Calculated properties

Crystal & Symmetry & System & Method & Remark & Result & measured \\
\hline
hexagonal LaRu3Si2 & P6/mmm, hexagonal & +1.5% (0001) biaxial strain & PBEsol & doubtful & lattice parameter c 3.513 angstrom; (0001) out-of-plane strain -2.244 % & unstrained LaRu3Si2 (P6/mmm): a = 5.676, c = 3.558 Å (powder XRD at room temperature) \\
tetragonal HfZr2TaO8 & P-4m2, tetragonal & -3% (100) biaxial strain & PBEsol & - & lattice parameter c 9.892 angstrom; density 8.904 g/cm^3; mean NN distance 2.080 angstrom; shortest Zr–neighbor distance in the first coordination shell 2.070 angstrom; d_max from Zr to its first coordination shell 2.303 angstrom; (100) out-of-plane strain 2.329 % & - \\
tetragonal TlAlSe2 & I4/mcm, tetragonal & +1.5% (100) biaxial strain & PBEsol & - & lattice parameter c 6.425 angstrom; density 6.280 g/cm^3; mean NN distance 2.627 angstrom; shortest Se–neighbor distance in the first coordination shell 2.431 angstrom; d_max from Se to its first coordination shell 2.431 angstrom; (100) out-of-plane strain -1.094 % & unstrained TlAlSe2 (I4/mcm): a = 8.131, c = 6.325 Å \\
tetragonal MgFe2O4 & I4_1/amd, tetragonal & +1.6% (100) biaxial strain & PBEsol & - & lattice parameter c 8.745 angstrom; density 4.416 g/cm^3; mean NN distance 1.989 angstrom; shortest Fe–neighbor distance in the first coordination shell 1.988 angstrom; d_max from Fe to its first coordination shell 2.079 angstrom; (100) out-of-plane strain -1.448 % & unstrained MgFe2O4 (spinel, Fd-3m): density 4.52 g/cm³ (X-ray density) \\
tetragonal Zr4TaC5 & I4/mmm, tetragonal & uniaxial strain ∥ [100]: -0.8% & PBEsol & - & lattice parameter c 23.11 angstrom; density 8.188 g/cm^3; mean NN distance 2.272 angstrom; shortest C–neighbor distance in the first coordination shell 2.218 angstrom; d_max from C to its first coordination shell 2.393 angstrom; average lateral strain 0.177 % & - \\
tetragonal Cs2PbSnBr6 & P4/mmm, tetragonal & uniaxial strain ∥ [100]: +3.6% & PBE & - & lattice parameter c 11.85 angstrom; density 4.099 g/cm^3; mean NN distance 3.216 angstrom; shortest Sn–neighbor distance in the first coordination shell 2.924 angstrom; d_max from Sn to its first coordination shell 3.086 angstrom; average lateral strain -0.472 % & - \\
Fe2O3 & R-3c & +1% biaxial strain in the (10-10) plane & PBEsol & - & lattice parameter c 13.34 angstrom; density 6.237 g/cm^3; mean NN distance 1.870 angstrom; shortest O–neighbor distance in the first coordination shell 1.867 angstrom; d_max from O to its first coordination shell 1.954 angstrom; (10-10) out-of-plane strain -1.527 % & unstrained Fe2O3 (hematite, R-3c): density 5.26 g/cm³ (from specific gravity) \\
CuAu-ordered CuInS2 & - & uniaxial strain ∥ [100]: -2% & PBEsol & - & lattice parameter c 5.526 angstrom; density 4.876 g/cm^3; mean NN distance 2.329 angstrom; shortest Cu–neighbor distance in the first coordination shell 2.279 angstrom; d_max from Cu to its first coordination shell 2.282 angstrom; average lateral strain 0.664 % & unstrained CuInS2 (chalcopyrite, I-42d): density 4.75 g/cm³; unstrained CuInS2 (P-4m2): a = 3.932, c = 5.498 Å (single crystal, single-crystal X-ray diffraction) \\